Calculated properties

Q: What does PBE give for TiIn3O6 in R3, #146?
A: The volume per atom is 12.7 Å³ per atom.

When BNbO4 (I41/amd) is measured, the volume is 8.81 Å³/atom (diffraction).
Task: estimate the MACE-MPA-0+D3(BJ) (machine-learned potential) result for schiavinatoite (BNbO4).
Answer: volume per atom 9.0 Å³ per atom

Experiment gives BaPbO3 (Imma) a volume of 15.44 Å³/atom (diffraction).
Q: What does PBEsol give for orthorhombic perovskite BaPbO3?
A: The volume per atom is 15.7 Å³ per atom.

Task: estimate the rev-vdW-DF2 result for LiZnPTeSe3 in P1, #1.
Answer: volume per atom 26.4 Å³ per atom

Q: What does PBEsol give for Be2LaScO5 in Cc?
A: The volume per atom is 10.9 Å³ per atom.

Task: estimate the r2SCAN result for YSc2N3 in I4/mmm, #139.
Answer: volume per atom 12.6 Å³ per atom

Task: estimate the PBEsol result for Ti5NiBPb2 in Amm2, #38.
Answer: volume per atom 16.3 Å³ per atom

Q: What does PBEsol give for ZrHf5C2N4 in C2/m, #12?
A: The volume per atom is 11.8 Å³ per atom.

Q: What does PBE give for K2WBr2Cl4 in I4/mmm?
A: The volume per atom is 29.5 Å³ per atom.

Task: estimate the PET-MAD-S 1.6 (machine-learned potential) result for ThCd3 in P63/mmc, #194.
Answer: volume per atom 24.7 Å³ per atom

Task: estimate the PBEsol result for Sc3AlInN5 in Cm, #8.
Answer: volume per atom 10.9 Å³ per atom

As measured, CeO2 (Fm-3m) has a volume of 13.19 Å³/atom (295 K, diffraction).
Task: estimate the PBE result for ceria (CeO2) in Fm-3m.
Answer: volume per atom 13.7 Å³ per atom

Task: estimate the PBEsol result for ZrPbSi3Ge5 in Imm2, #44.
Answer: volume per atom 24.4 Å³ per atom

Q: What does PBEsol give for Ga6AlInP6As2 in P1, #1?
A: The volume per atom is 21.4 Å³ per atom.

Task: estimate the SevenNet-0 (machine-learned potential) result for Fe5Ni in Cmmm, #65.
Answer: volume per atom 11.4 Å³ per atom

Q: What does PET-OMAD-S (machine-learned potential) give for CsRb3 in Fm-3m, #225?
A: The volume per atom is 90.3 Å³ per atom.